Compound	Space group	Case	Method	Result	experiment
ErAs	Fm-3m	-	DFT (r2SCAN)	atomic volume 23.7 Å3/atom	volume 23.54 Å³/atom (diffraction)
Bi2Te	P-3m1	-	r2SCAN+D4, with independent particles	film k at 193 nm 1.13; refractive index n of the film at 193 nm 1.11	-
CuNbO3	R3c	-	hybrid DFT (HSE06)	maximum phonon frequency ω_max at Γ (HSE06, no NAC) 866 1/cm; HSE06 IIR of the most intense line 1812 km/mol per formula unit; volume-normalized sum of all IR mode intensities calculated with HSE06 148.99 km/mol per Å³; HSE06 intensity of the strongest IR band as a share of the total IR intensity 22 %	-
P2O5	Fdd2	(110) surface	DFT (r2SCAN)	surface energy 0.94 J/m^2	-
Bi4Te5S	R-3m	-	rev-vdW-DF2	ΔHf -0.26 eV atom⁻¹	-
ScGe2	Cmcm	(151)-oriented surface	DFT (r2SCAN)	surface energy 1.13 J/m^2	-
O3-NaScO2	-	-	DFT (r2SCAN)	D_calc 3.58 g/cm³; formation energy with respect to competing phases -196 meV/atom; cohesive energy 5.81 eV atom⁻¹	-
Zr4CuAl	P-6m2	-	DFT (r2SCAN)	CIELAB a* − b* -2.1	-
SrCu2As2	C2/m	-	DFT (r2SCAN)	total magnetic moment per atom 0.00 μ_B/atom	-
GdSbTe3	R3m	-	DFT (r2SCAN)	bulk modulus B 23 GPa	-
In3Se4	R-3m	-	phonons alone in r2SCAN, at 300 K	electron MFP at room temperature (r²SCAN, incl. SOC correction if any) 5.1 nm; resistivity due to phonon scattering at room temperature, calculated with the r2SCAN functional and any correction for spin-orbit interaction 99.30 μΩ cm	-
PbCu2CdTe3Se	Cm	-	r2SCAN+rVV10	bulk modulus B 51 GPa	-
Zn2TiO4	C2/m	(100)-oriented surface	DFT (r2SCAN)	surface energy 0.65 J/m^2	-
perovskite SrHfS3	-	-	r2SCAN+rVV10	bulk modulus B 81 GPa	-
ordered MgTe0.5Se0.5	R3m	-	DD-r2SCANH with spin-orbit coupling	calculated VBM–CBM gap 3.16 eV	-
Hf3ZrN	C2/m	-	DFT (r2SCAN)	shear modulus μ 79 GPa; modulus of elasticity in tension 198 GPa	-
3R-CaGe2	-	-	DFT (r2SCAN)	total magnetic moment per atom 0.00 μ_B/atom	-
BaTa4O6	P4/mmm	-	DFT (r2SCAN)	bulk modulus B 220 GPa	-
CdSiAsP	I212121	-	r2SCAN+rVV10	shear modulus μ 38 GPa; modulus of elasticity in tension 98 GPa	-
Y4CoGe8	Cm	-	DFT (r2SCAN)	maximum local magnetic moment 0.71 Bohr magnetons; saturation magnetic polarisation Js 0.00 T; magnitude of the spin polarisation of the Fermi-level density of states 0.00 %; energy advantage of parallel spin alignment over the best alternative arrangement -7 meV per magnetic atom	-
CaMg4Cd2	P42/mnm	-	DFT (r2SCAN)	bulk modulus B 40 GPa	-
CaW2B6	Immm	-	DFT-PBEsol	bulk modulus B 238 GPa	-
Li5Sr2Al5	Pmmm	-	r2SCAN+rVV10	ΔHf -0.11 eV atom⁻¹	-
AgPd3S4	P42/m	-	r2SCAN+rVV10	calculated VBM–CBM gap 0.00 eV	-
Sr6La2Al5Ta3O24	R-3m	-	hybrid DFT (HSE06)	total magnetic moment per atom 0.00 μ_B/atom	-
SrSn3S4	R3m	-	DFT (r2SCAN)	atomic volume 27.5 Å3/atom	-
LaRhGa6	P4/mmm	-	DFT (r2SCAN)	total magnetic moment per atom 0.00 μ_B/atom	-
SrMg3GeN4	I41/a	-	Boltzmann equation in r2SCAN	relative coherence contribution to the lattice thermal conductivity at room temperature (BTE, r2SCAN) 19.70 %; lattice thermal conductivity anisotropy ratio κ_max/κ_min at room temperature (BTE, r2SCAN) 1.10; κ_lat along the lowest-conductivity axis (T = 300 K, r²SCAN) 3.45 W/(m·K); average phonon linewidth-to-frequency ratio at room temperature from the Boltzmann transport equation with r2SCAN 1.33 %; orientation-averaged phonon thermal conductivity at room temperature from r²SCAN Boltzmann transport calculations 3.56 W/(m·K)	-
Ba8Gd4Cu12O27	C2/m	-	r2SCAN+U	ΔHf -2.09 eV atom⁻¹	-
YHf3N4	P63/mmc	-	DFT (r2SCAN)	bulk modulus B 242 GPa	-
BaCu2S2	Pnma	-	DFT (r2SCAN)	D_calc 5.67 g/cm³; formation energy with respect to competing phases 9 meV/atom; cohesive energy 4.27 eV atom⁻¹	-
ZnGa2SiAs4	I-4	-	DFT (r2SCAN)	total magnetic moment per atom 0.00 μ_B/atom	-